* BeHgSn2As4 (space group I-4): r2SCAN meta-GGA (remark: doubtful) Tr(κL)/3 at 300 K 4.649 W/mK, κ_lat ⊥ c at 300 K 5.046 W/mK, c-axis κ_lat at 300 K 3.855 W/mK, mean phonon thermal conductivity κph at 300 K, excluding phonon-isotope scattering 4.743 W/mK
* Zn3HgS4 (space group P-43m): DFT (PBEsol) Tr(κL)/3 at 300 K 5.561 W/mK, mean phonon thermal conductivity κph at 300 K, excluding phonon-isotope scattering 5.850 W/mK
* BaAu2O4 (space group I41/a): PET-OMat-S (machine-learned potential) Tr(κL)/3 at 300 K 8.683 W/mK, κ_lat ⊥ c at 300 K 8.188 W/mK, c-axis κ_lat at 300 K 9.672 W/mK, mean phonon thermal conductivity κph at 300 K, excluding phonon-isotope scattering 8.709 W/mK
* wurtzite CdSe (space group P63mc), +2.25% shear strain between [1-100] and [0001]: PET-MAD-S 1.6 (machine-learned potential) Tr(κL)/3 at 300 K 6.704 W/mK, κ_lat ⊥ c at 300 K 6.635 W/mK, c-axis κ_lat at 300 K 6.842 W/mK, mean phonon thermal conductivity κph at 300 K, excluding phonon-isotope scattering 6.856 W/mK [observed: unstrained CdSe (P63mc): thermal conductivity 0.063 W/(cm K) (300 K); unstrained CdSe (hexagonal, P63mc): thermal conductivity 6.9 W/(m K) (single crystal, along c); unstrained CdSe (hexagonal, point group 6mm, P63mc): thermal conductivity 6.2 W/(m K) (single crystal, in the basal plane, 293 K)]
* Ba3In2O6 (space group I4/mmm): PET-MAD-S 1.6 (machine-learned potential) Tr(κL)/3 at 300 K 2.487 W/mK, κ_lat ⊥ c at 300 K 2.780 W/mK, c-axis κ_lat at 300 K 1.902 W/mK, mean phonon thermal conductivity κph at 300 K, excluding phonon-isotope scattering 2.490 W/mK
* rhombohedral LaGaO3, pressurized to 5 GPa: PET-OMat-S (machine-learned potential) Tr(κL)/3 at 300 K 3.424 W/mK, κ_lat ⊥ c at 300 K 3.248 W/mK, c-axis κ_lat at 300 K 3.776 W/mK, mean phonon thermal conductivity κph at 300 K, excluding phonon-isotope scattering 3.431 W/mK
* La2TaVO8 (lanthanum tantalum vanadium oxide) (space group I-4m2, No. 119): PET-OMAD-S (machine-learned potential) Tr(κL)/3 at 300 K 2.605 W/mK, κ_lat ⊥ c at 300 K 2.098 W/mK, c-axis κ_lat at 300 K 3.618 W/mK, mean phonon thermal conductivity κph at 300 K, excluding phonon-isotope scattering 2.607 W/mK
* wurtzite BeS: PET-MAD-S 1.6 (machine-learned potential) Tr(κL)/3 at 300 K 127.3 W/mK, κ_lat ⊥ c at 300 K 131.9 W/mK, c-axis κ_lat at 300 K 117.9 W/mK, mean phonon thermal conductivity κph at 300 K, excluding phonon-isotope scattering 136.2 W/mK
* InNbO4 (space group Pnc2): PET-MAD-S 1.6 (machine-learned potential) Tr(κL)/3 at 300 K 8.200 W/mK, mean phonon thermal conductivity κph at 300 K, excluding phonon-isotope scattering 8.205 W/mK
* Mg2SeS (space group P-4m2), 4 + 4 superlattice: PET-OMat-S (machine-learned potential) Tr(κL)/3 at 300 K 10.98 W/mK, κ_lat ⊥ c at 300 K 12.95 W/mK, c-axis κ_lat at 300 K 7.050 W/mK, mean phonon thermal conductivity κph at 300 K, excluding phonon-isotope scattering 11.54 W/mK
* zincblende BP (space group F-43m, No. 216): PET-OMat-S (machine-learned potential) Tr(κL)/3 at 300 K 415.6 W/mK, mean phonon thermal conductivity κph at 300 K, excluding phonon-isotope scattering 463.8 W/mK [observed: thermal conductivity 4.6 W/(cm K) (zincblende)]
* SrMg2P2 (space group P-3m1): PET-MAD-S 1.6+D3(BJ) (machine-learned potential) Tr(κL)/3 at 300 K 7.514 W/mK, κ_lat ⊥ c at 300 K 8.010 W/mK, c-axis κ_lat at 300 K 6.523 W/mK, mean phonon thermal conductivity κph at 300 K, excluding phonon-isotope scattering 7.624 W/mK
* Ga2SeTe2 (space group Imm2, No. 44), pressurized to 8 GPa: PET-MAD-S 1.6 (machine-learned potential) Tr(κL)/3 at 300 K 6.779 W/mK, mean phonon thermal conductivity κph at 300 K, excluding phonon-isotope scattering 6.973 W/mK
* ScAuO2 (scandium gold oxide) (space group P63/mmc, No. 194): DFT (PBEsol) (remark: doubtful) Tr(κL)/3 at 300 K 12.08 W/mK, κ_lat ⊥ c at 300 K 10.44 W/mK, c-axis κ_lat at 300 K 15.34 W/mK, mean phonon thermal conductivity κph at 300 K, excluding phonon-isotope scattering 12.08 W/mK
* MgPbSe2 (magnesium lead selenide) (space group P-3m1, No. 164): r2SCAN meta-GGA (remark: doubtful) Tr(κL)/3 at 300 K 1.453 W/mK, κ_lat ⊥ c at 300 K 1.377 W/mK, c-axis κ_lat at 300 K 1.605 W/mK, mean phonon thermal conductivity κph at 300 K, excluding phonon-isotope scattering 1.458 W/mK
* ordered In0.5Ga0.5N (space group P3m1, No. 156), pressurized to 3 GPa: PET-OMAD-S (machine-learned potential) Tr(κL)/3 at 300 K 76.22 W/mK, κ_lat ⊥ c at 300 K 81.11 W/mK, c-axis κ_lat at 300 K 66.45 W/mK, mean phonon thermal conductivity κph at 300 K, excluding phonon-isotope scattering 79.91 W/mK
* CdHg4STe4 (space group Imm2, No. 44): r2SCAN meta-GGA Tr(κL)/3 at 300 K 0.456 W/mK, mean phonon thermal conductivity κph at 300 K, excluding phonon-isotope scattering 0.457 W/mK
* ordered In0.25Ga0.75As (space group Pmm2, No. 25): PET-OMat-S (machine-learned potential) Tr(κL)/3 at 300 K 16.19 W/mK, mean phonon thermal conductivity κph at 300 K, excluding phonon-isotope scattering 16.30 W/mK
* Cd3Zn5S8 (space group P3m1): r2SCAN meta-GGA (remark: doubtful) Tr(κL)/3 at 300 K 6.944 W/mK, c-axis κ_lat at 300 K 4.932 W/mK
* Al2S3 (aluminum sulfide) (space group Imm2, No. 44): PET-MAD-S 1.6 (machine-learned potential) Tr(κL)/3 at 300 K 18.70 W/mK, mean phonon thermal conductivity κph at 300 K, excluding phonon-isotope scattering 18.99 W/mK
* Li4CdN2 (lithium cadmium nitride) (space group R-3m, No. 166): r2SCAN meta-GGA Tr(κL)/3 at 300 K 6.206 W/mK, κ_lat ⊥ c at 300 K 5.306 W/mK, c-axis κ_lat at 300 K 8.004 W/mK, mean phonon thermal conductivity κph at 300 K, excluding phonon-isotope scattering 6.369 W/mK
* ordered In0.25Al0.75N (space group P3m1, No. 156), [0001] axis strained uniaxially by +3%: PET-MAD-S 1.6 (machine-learned potential) Tr(κL)/3 at 300 K 90.63 W/mK, κ_lat ⊥ c at 300 K 115.9 W/mK, c-axis κ_lat at 300 K 40.13 W/mK, mean phonon thermal conductivity κph at 300 K, excluding phonon-isotope scattering 91.14 W/mK
* MgCd2S3 (magnesium cadmium sulfide) (space group P-3m1, No. 164), -1.5% (0001) biaxial strain: PET-OMAD-S (machine-learned potential) Tr(κL)/3 at 300 K 2.161 W/mK, κ_lat ⊥ c at 300 K 2.229 W/mK, c-axis κ_lat at 300 K 2.025 W/mK, mean phonon thermal conductivity κph at 300 K, excluding phonon-isotope scattering 2.171 W/mK
* YVO4 (yttrium vanadium oxide) (space group I41/amd, No. 141): PET-OMat-S (machine-learned potential) Tr(κL)/3 at 300 K 7.012 W/mK, κ_lat ⊥ c at 300 K 5.860 W/mK, c-axis κ_lat at 300 K 9.316 W/mK, mean phonon thermal conductivity κph at 300 K, excluding phonon-isotope scattering 7.024 W/mK [observed: thermal conductivity 9.5 W/(m K) (single crystal, along c, undoped, approximate literature average), thermal conductivity 8.9 W/(m K) (in the basal plane, 295 K, quasi-one-dimensional flash method)]
* Y2Zr2O7 (yttrium zirconium oxide) (space group C2/m, No. 12): PET-MAD-S 1.6 (machine-learned potential) Tr(κL)/3 at 300 K 3.951 W/mK, mean phonon thermal conductivity κph at 300 K, excluding phonon-isotope scattering 3.958 W/mK
* ordered AlSb0.75As0.25 (space group P-43m, No. 215): PET-OMat-S+D3(BJ) (machine-learned potential) Tr(κL)/3 at 300 K 31.58 W/mK, mean phonon thermal conductivity κph at 300 K, excluding phonon-isotope scattering 32.16 W/mK
* zinc-blende AlAs (space group F-43m), +1.5% biaxial strain in the (110) plane: PET-OMat-S (machine-learned potential) Tr(κL)/3 at 300 K 72.40 W/mK, mean phonon thermal conductivity κph at 300 K, excluding phonon-isotope scattering 72.40 W/mK [observed: unstrained AlAs (zincblende, F-43m): thermal conductivity 91 W/(m K) (298 K)]
* BaAl2Ge2O8 (space group P-3, No. 147): r2SCAN meta-GGA (remark: doubtful: two programs disagree under PBEsol) Tr(κL)/3 at 300 K 3.279 W/mK, κ_lat ⊥ c at 300 K 3.778 W/mK, c-axis κ_lat at 300 K 2.281 W/mK, mean phonon thermal conductivity κph at 300 K, excluding phonon-isotope scattering 3.292 W/mK
* ordered Zn0.75Cd0.25O (space group P-43m, No. 215): r2SCAN meta-GGA Tr(κL)/3 at 300 K 16.18 W/mK, mean phonon thermal conductivity κph at 300 K, excluding phonon-isotope scattering 17.36 W/mK
* ZnHgSe2 (space group P-4m2): PET-MAD-S 1.6+D3(BJ) (machine-learned potential) Tr(κL)/3 at 300 K 1.504 W/mK, κ_lat ⊥ c at 300 K 1.788 W/mK, c-axis κ_lat at 300 K 0.937 W/mK, mean phonon thermal conductivity κph at 300 K, excluding phonon-isotope scattering 1.516 W/mK
* ZrSnO4 (zirconium tin oxide) (space group P-421m, No. 113), 2:2 superlattice: r2SCAN meta-GGA Tr(κL)/3 at 300 K 19.95 W/mK, κ_lat ⊥ c at 300 K 18.57 W/mK, c-axis κ_lat at 300 K 22.70 W/mK, mean phonon thermal conductivity κph at 300 K, excluding phonon-isotope scattering 20.40 W/mK
* Sc2InAlN4 (scandium indium aluminum nitride) (space group P3m1, No. 156), pressurized to 12 GPa: PET-OMAD-S (machine-learned potential) Tr(κL)/3 at 300 K 26.78 W/mK, κ_lat ⊥ c at 300 K 23.32 W/mK, c-axis κ_lat at 300 K 33.72 W/mK, mean phonon thermal conductivity κph at 300 K, excluding phonon-isotope scattering 26.82 W/mK